First-principles data

DFT (PBEsol) gives In3Ga2As2Sb3 (space group Cm) a volume of 29.4 Å³/atom.
PET-OMat-S (machine-learned potential) predicts that spinel MgSc₂S₄ (initial space group I4̄2d) has a formation energy of -1.79 eV/atom.
DFT (PBEsol) predicts that LiScAs₂O₇ (space group C2) (uniaxially strained by +1.2% along [100]) has a volume of 12.6 Å³/atom.
rigid-ion Morse (force field) gives orthorhombic perovskite BaTiO₃ (under biaxial strain of +2.4% in the (100) plane, other dimensions fixed) (remark: doubtful) a lowest optical phonon at the zone centre (negative if imaginary) of 177.6 cm⁻¹.
SevenNet-l3i5 (machine-learned potential) predicts that HfTi₃O₈ (space group Imm2) has a volume of 11.2 Å³/atom.
r2SCAN meta-GGA gives Ge₂SSe₃ (space group C2) (under biaxial strain of +2% in the (100) plane, other dimensions fixed) a calculated band gap of 2.15 eV.
PET-OMat-S (machine-learned potential) gives ScCo₄Al₈ (space group I4/mmm) ((110)-plane biaxial strain: -1.6%) an energy relative to the unstrained cell of 5.993 meV/atom and a mean in-plane stress, positive in tension of -4.483 GPa.
HSE06 hybrid DFT predicts that Rb₂SnCl₆ (space group Fm3̄m) (at 1 GPa) has a calculated smallest direct gap of 3.725 eV. When Rb2SnCl6 (Fm-3m) at ambient pressure is measured, the optical gap is 4.42 eV (powder, diffuse reflectance).
DFT (PBEsol) gives SrSnO₃ (space group Imma) ((001)-plane biaxial strain: -4.5%) a static dielectric constant of 15.6. As measured, unstrained SrSnO3 (Pnma) has a static permittivity of 12 (ceramic).
DFT (PBEsol) predicts that Pb₂STe (space group R3̄m) has a formation energy of -0.45 eV/atom.
DFT (PBEsol) predicts that fluorite-type LuH₂ (space group Fm3̄m) (under biaxial strain of +1% in the (111) plane, other dimensions fixed) (remark: without LO-TO splitting) has a highest zone-center phonon of 1189 cm-1. Experiment gives unstrained LuH2 (Fm-3m) a highest zone-centre phonon of 1200 cm⁻¹ (powder, Raman spectroscopy).
HSE06@PBE gives Mg₃CdTe₄ (space group P4̄3m) (shear strain of +2.25% between the [001] and [110] directions) a calculated band gap of 2.44 eV. Experiment gives Mg3CdTe4 (alloy, F-43m) a band gap of 2.8 eV (film).
SevenNet-0 (machine-learned potential) gives FeCo9 (space group P-6m2) a formation energy of 0.04 eV/atom.
MACE-MPA-0 (machine-learned potential) predicts that Ba₂GaTaO₆ (space group P4/mmm) ((100)-plane biaxial strain: -1.2%) has an energy relative to the unstrained cell of 3.342 meV/atom and a mean in-plane stress, positive in tension of -3.302 GPa.
MS2 predicts that Fe₉NiPtPd (space group Pm) (remark: doubtful: it includes the strain energy of another functional's geometry) has a formation energy of -0.01 eV/atom.
DFT (PBE) predicts that Hf₃ZrO₈ (space group I4̄2m) ((100)-plane biaxial strain: -2.4%) has a volume of 10.9 Å³/atom.
PBE+D2 predicts that Na2HCl (space group R-3m) (+2% biaxial strain in the (0001) plane) has an energy relative to the unstrained cell of 2.206 meV/atom and a mean in-plane stress, positive in tension of 0.968 GPa.
r2SCAN meta-GGA gives RbNaBeF₄ (space group P6₃) (remark: doubtful) a hole mass (harmonic mean over directions) of 6.974 m_e.
PET-OMat-S (machine-learned potential) gives Ti₃Ta₂Cu₅ (space group P3m1) a formation energy of 0.14 eV/atom.
DFT (PBEsol) predicts that MoSi2-type AlAu₂ (space group I4/mmm) (lattice fixed to that of MnAu₂) has a lowest optical phonon at the zone centre (negative if imaginary) of 98.06 cm⁻¹.
r2SCAN meta-GGA predicts that Sr₅Mn₂BiO₁₀ (space group I4/mmm) has a largest spin moment on one atom of 3.340 μB.
MACE-MPA-0 (machine-learned potential) predicts that ZrMoN₂ (space group P3̄m1) has a shear modulus (Hill average) of 110.1 GPa, a Young's modulus (Hill average) of 291.2 GPa, an elastic constant C11 of 376.3 GPa, an elastic constant C12 of 178.9 GPa, an elastic constant C13 of 224.7 GPa and an elastic constant C33 of 501.3 GPa.
PBE+D3(BJ) predicts that ZrTiSe₄ (space group P3̄m1) has a density of states within about 0.2 eV of the Fermi level of 0.227 states/eV per atom, a shear modulus (Hill average) of 28.44 GPa, a Young's modulus (Hill average) of 68.79 GPa, an elastic constant C11 of 108.5 GPa, an elastic constant C12 of 21.96 GPa and an elastic constant C13 of 13.40 GPa.
vdW-DF-cx predicts that Pb₂GaVO₆ (space group P4/mmm) (at 12 GPa) has a volume of 11.0 Å³/atom.
PET-MAD-S 1.6+D3(BJ) (machine-learned potential) predicts that ZnSnN₂ (space group R3m) has a volume of 13.4 Å³/atom.
DFT (PBE) predicts that HfNb₄N₅ (space group I4/mmm) (at 6 GPa) has a volume of 10.8 Å³/atom.
rev-vdW-DF2 gives C (space group R-3m) (+1.6% biaxial strain in the (0001) plane) a volume of 9.3 Å³/atom. In experiments on unstrained C (Fd-3m), the volume is 5.67 Å³/atom (diffraction).
PBE+D3(BJ) predicts that CuBr (space group P4/nmm) (lattice fixed to that of CuI) has a mean distance to the nearest neighbour of 2.530 Å and a mean distance from the Br site to its 4 nearest neighbours of 2.530 Å.
revPBE+SOC gives Sr2MgWO6 (space group I4/m) (remark: doubtful) a hole mass (harmonic mean over directions) of 2.035 m_e.
vdW-DF-cx gives Sn2S2SeTe (space group P3m1) a density of states within about 0.2 eV of the Fermi level of 0.236 states/eV per atom.
DFT (PBE) gives TlFeO₃ (space group R3̄c) (ferromagnetic order) a lattice constant a of 5.449 Å, a lattice constant c of 13.29 Å, a density of 8.987 g/cm³ and a mean distance to the nearest neighbour of 2.035 Å.
HSE06@PBE gives Al₂PAs (space group P3m1) (uniaxially strained by -0.8% along [0001]) a calculated band gap of 2.37 eV.